Calculations on the nickel palladium boride NiPdB [Pmn21, #31] with r²SCAN yield a bulk elastic modulus of 195 GPa.
Experiment gives TaV2 (Fd-3m) a bulk modulus of 194 GPa (resonant ultrasound spectroscopy). Calculations on C15 Laves phase TaV2 with r²SCAN yield a bulk elastic modulus of 208 GPa.
Calculations on AuF3MnSr2Te2 [R-3m, #166] with r2SCAN+rVV10 yield a bulk elastic modulus of 44 GPa.
With r²SCAN, we obtain for the magnesium titanium nitride Mg6Ti8N7 [P-31m, #162] a bulk elastic modulus of 111 GPa.
With r²SCAN, we obtain for the lanthanum cobalt nitride LaCoN [P42/mmc, #131] a bulk elastic modulus of 130 GPa.
In experiments on VO2 (P21/c), the bulk modulus is 194 GPa (monoclinic M1, single crystal, 300 K, single-crystal XRD equation of state). With r2SCAN+U, we obtain for VO2(M1) [P21/c] a bulk elastic modulus of 214 GPa.
Calculations on FeLi3O6 [P6322, #182] with r2SCAN+U yield a bulk elastic modulus of 82 GPa.
With r2SCAN+U, we obtain for iron tetrafluoride [Fdd2, #43] a bulk elastic modulus of 33 GPa.
With r²SCAN, we obtain for Sm5Co7BH9 [P4/nmm] a bulk elastic modulus of 94 GPa.
As measured, CoO (Fm-3m) has a bulk modulus of 185 GPa (NaCl type). Calculations on rock-salt CoO [Fm-3m] with r²SCAN yield a bulk elastic modulus of 199 GPa.
Calculations on the copper cadmium oxide Cu2CdO4 [Fd-3m, #227] with r2SCAN+U yield a bulk elastic modulus of 164 GPa.
In the lab, HfGeO4 (I41/a) shows a bulk modulus of 242 GPa (high-pressure angle-dispersive powder X-ray diffraction). Calculations on scheelite hafnium germanate with r²SCAN yield a bulk elastic modulus of 238 GPa.
In the lab, PbTiO3 (tetragonal perovskite, P4mm) shows a bulk modulus of 85.7 GPa (X-ray diffraction). With r²SCAN, we obtain for pre-perovskite lead titanium oxide a bulk elastic modulus of 68 GPa.
With r2SCAN+U, we obtain for the zinc vanadium oxide ZnV4O9 [P4/n, #85] a bulk elastic modulus of 109 GPa.
With r2SCAN+U, we obtain for the scandium titanium osmium oxide ScTiOsO6 [P42nm, #102] a bulk elastic modulus of 226 GPa.
With r²SCAN, we obtain for the copper vanadium oxide CuV8O20 [P-1, #2] a bulk elastic modulus of 81 GPa.